First-principles data

ScInGa₂O₆ [Cm, #8]; DFT (PBEsol); V/N: 11.6 Å³/atom
TaVP₂ [Imm2, #44]; DFT (PBEsol); E_f: -0.95 eV/atom
BN (boron nitride) [P6̄m2, #187], neutral nitrogen-site vacancy (site 1 of 2), calculated in a cell of 48 atoms; rSCAN; calculated largest Eg near the Fermi energy: 2.471 eV; calculated HOMO-LUMO gap: 0.392 eV [observed: undoped BN (P-6m2): optical gap 6.04 eV (deep-UV cryogenic micro-photoluminescence of the exciton)]
ScAl₂BiO₆ [R3, #146]; DFT (PBEsol); average ε∞: 5.340; n_avg (long-wavelength limit, mean over directions): 2.311; birefringence n∥ − n⊥ relative to the optic axis: -0.016
Cu3Au-type TiPt₃, (111) facet, 11.3 Å thin film; DFT (PBEsol); work function Φ: 5.32 eV [observed: work function 5.02 eV (single crystal, (111) face, ultraviolet photoelectron spectroscopy)]
NaMgF₃ (sodium magnesium fluoride) [Pnma, #62], (001) facet, 8.0 Å thin film; r²SCAN+rVV10; EA: 1.71 eV
CrPt₃Se₈ [P2/m, #10], freestanding sheet, 1-layer-thick film; PET-OMat-S (machine-learned potential) (remark: doubtful: it includes the strain energy of another functional's geometry); E_f: -0.39 eV/atom
NbPS [Immm, #71], (001) facet, 12.0 Å thin film; DFT (PBE); specific surface energy: 1.16 J/m²
InGaNSb [P3m1], (11-20) surface, 3.9 Å film; DFT (PBEsol); specific surface energy: 0.25 J/m²
InAlNSb [P3m1, #156]; PET-OMAD-S (machine-learned potential); VRH shear modulus G: 15.36 GPa; Young's modulus (Voigt–Reuss–Hill average): 42.83 GPa; elastic stiffness constant C11: 86.59 GPa; elastic stiffness constant C12: 65.44 GPa; elastic stiffness constant C13: 41.76 GPa; elastic stiffness constant C33: 139.9 GPa
W₂Mo₂S₃Se₅ [P3m1, #156]; r²SCAN+rVV10; calculated largest Eg near the Fermi energy: 0.769 eV; calculated HOMO-LUMO gap: 0.769 eV
SnGe₃O₈ [C222, #21]; rigid-ion Morse (force field); V/N: 10.9 Å³/atom
galena (lead sulfide), neutral sulfur antisite on the lead site, calculated in a cell of 32 atoms; DFT (PBEsol) (remark: doubtful); total spin moment per cell: 1.921 μ_B
SiC (silicon carbide) [P6₃/mmc, #194], (101̄0) facet, 7.4 Å thin film; DFT (PBEsol); work function Φ: 6.07 eV [observed: SiC (6H, P63mc): work function 4.7 eV (300 K, n-type)]
HfSSe [P6̄m2, #187], neutral interstitial sulfur, calculated in a cell of 24 atoms; DFT (PBE); density of electronic states g(E) within roughly 0.4 eV on either side of the Fermi level: 0.134 states/eV per atom
Ga3As2P [I-4m2]; DFT (PBEsol); calculated electronic band gap: 0.74 eV